Simulation summary

compound, space group, system, theory, B0 [GPa], experiment
cubic CeRh, No. 221, -, DFT (PBE), 97, -
tetragonal Pt4Se3S, No. 111, -, r2SCAN+rVV10, 128, -
orthorhombic RuTa2S4, No. 58, -, r2SCAN meta-GGA, 148, -
BaPdF6, R-3m, -, r2SCAN+rVV10, 63, -
zircon-type PaSiO4, -, -, r2SCAN meta-GGA, 186, -
α-gallia, No. 167, -, DFT (PBE), 200, "bulk modulus 220 GPa (powder, synchrotron X-ray diffraction in a diamond-anvil cell)"
orthorhombic CaRh2B2, No. 70, -, r2SCAN meta-GGA, 162, -
tetragonal Rh4Pt4In2P, No. 123, -, r2SCAN meta-GGA, 221, -
hexagonal NaPt2Cu3, No. 191, -, r2SCAN meta-GGA, 128, -
tetragonal CoIr, No. 123, -, r2SCAN meta-GGA, 261, -
tetragonal Eu2CuBe3Ge4, No. 115, -, r2SCAN meta-GGA, 83, -
rhombohedral Sm4MgNi2B6, No. 166, -, r2SCAN meta-GGA, 92, -
tetragonal ZrCuSi2, No. 129, -, DFT (PBE), 131, -
triclinic thallium antimony sulfide, No. 2, spin-restricted, r2SCAN+rVV10, 24, -
rhombohedral Tl2Zr(BO3)2, No. 166, -, r2SCAN+rVV10, 68, -
MgSiO2(OH)2, Pm, -, r2SCAN meta-GGA, 153, -